Simulation summary

niobium oxide Nb2O5 (space group Pbam)
functional: r²SCAN+rVV10
calculated band gap: 2.85 eV
lab value: Nb2O5 (amorphous): band gap = 3.4 eV

Bi3Sb2AsSe3Te6, free-standing 2D crystal
functional: rVV10
calculated band gap: 0.66 eV

scandium aluminum indium nitride Sc4AlInN6 (space group Pm)
functional: HSE06 hybrid DFT
calculated band gap: 1.99 eV

Li4CdP2 (space group R-3m), (11-20) surface, 6.6 Å film
functional: HSE06@PBE
calculated band gap: 1.54 eV

hafnium zirconium titanium oxide HfZr2TiO8 (space group I-4)
functional: PBE0
calculated band gap: 5.88 eV

rock-salt TlI (001) surface, t_film = 10.7 Å
functional: HSE06 hybrid DFT
calculated band gap: 3.19 eV
lab value: bulk TlI (Cmcm): band gap = 2.79 eV

clinopyroxene MgGeO3 (space group C2/c), (001) surface, 5.1 Å film
functional: GGA-PBE
calculated band gap: 2.60 eV
lab value: bulk MgGeO3 (Pbca): optical gap = 5.68 eV (polycrystal, 295 K, diffuse reflectance)

monoclinic NaOH (010) surface (space group P2_1/m), t_film = 8.4 Å
functional: GGA-PBEsol
calculated band gap: 2.75 eV

CuNbO3 (space group R-3c)
functional: HSE06 hybrid DFT
calculated band gap: 1.38 eV
lab value: CuNbO3 (phase not stated): band gap = 2.0 eV (approximate)

MnP-type NiSi (100) surface, t_film = 7.6 Å
functional: r2SCAN meta-GGA
calculated band gap: 0.00 eV
lab value: bulk NiSi (Pnma): band gap = 0 eV (metallic, no gap)

potassium lithium arsenide K2LiAs (space group Cmcm)
functional: GW (G₀W₀@PBEsol)
calculated band gap: 1.14 eV

Ge5Si (11-20) surface (space group P3m1), 4.0 Å slab, dangling bonds saturated with H
functional: HSE06 hybrid DFT
calculated band gap: 2.63 eV

aluminum selenide AlSe, free-standing 2D crystal
functional: LAK
calculated band gap: 2.65 eV

HfSiO4 (space group P-421m), (100) surface, 9.0 Å film
functional: GGA-PBE
calculated band gap: 4.76 eV
lab value: bulk HfSiO4 (amorphous): band gap = 6.0 eV

ruthenium cobalt silicide RuCoSi2, (001)-oriented film, thickness ~9 Å, Ni replacing the outermost Ru atoms
functional: GGA-PBEsol
calculated band gap: 0.00 eV

TiSiC2 (11-20) surface (space group P3m1), t_film = 4.9 Å
functional: PW91
calculated band gap: 0.44 eV

tin silicide SnSi3 (space group Pmn2_1), (100) facet, 6.0 Å slab, dangling bonds saturated with H
functional: GGA-PBEsol
calculated band gap: 1.34 eV

m-HfO2 (001) surface, t_film = 13.2 Å
functional: GGA-PBEsol
calculated band gap: 3.74 eV
lab value: bulk HfO2 (monoclinic, P21/c): band gap = 6.0 eV (approximate)

titanium niobium oxide TiNbO4 (space group Cmmm), (010) facet, t_film = 6.7 Å
functional: r2SCAN meta-GGA
calculated band gap: 0.00 eV

Ba2PCl (space group R-3m), (11-20) surface, 6.9 Å film
functional: GGA-PBE
calculated band gap: 0.61 eV

K4SeS4 (space group P-43m)
functional: HSE06@PBE
calculated band gap: 1.80 eV

gallium aluminum nitride Ga2AlN3 (space group P3m1)
functional: HSE06 hybrid DFT
calculated band gap: 3.41 eV
lab value: Ga2AlN3 (alloy, P63mc): band gap = 4.09 eV (film, photoluminescence peak)

Sn2BiSb3Te8 (space group Cm), sheet, 2 layers
functional: HSE06@PBE
calculated band gap: 0.60 eV

hafnium tungsten carbide HfWC (space group P3m1), (11-20) facet, t_film = 4.6 Å
functional: GGA-PBE
calculated band gap: 0.00 eV

ScAg, (110) film, about 10 Å thick, with Zn for the outermost Sc
functional: rev-vdW-DF2
calculated band gap: 0.00 eV

BAs (space group P63/mmc), sheet, 1 layer
functional: HSEsol
calculated band gap: 1.18 eV
lab value: bulk BAs (cubic (zinc blende), F-43m): band gap = 1.82 eV (single crystal, 300 K, UV-visible absorption)

α-V2O5
functional: GGA-PBEsol
calculated band gap: 1.76 eV
lab value: band gap = 2.2 eV (indirect)

scandium aluminum gallium oxide Sc2AlGaO6 (space group R3)
functional: PBE0
calculated band gap: 7.35 eV

ZrSeTe (space group P3m1), free-standing 2D crystal, 2L
functional: PW91
calculated band gap: 0.00 eV

potassium phosphide K3P (space group P6_3/mmc)
functional: PBE+D3
calculated band gap: 0.22 eV

CrPS4 (space group C2/m), free-standing 2D crystal, 2L
functional: HSE03
calculated band gap: 1.85 eV
lab value: bulk CrPS4 (C2/m): optical gap = 1.4 eV (optical absorption edge)

hexagonal LaCl3
functional: GGA-PBEsol
calculated band gap: 3.89 eV
lab value: optical gap = 6.53 eV (10 K, luminescence excitation spectrum)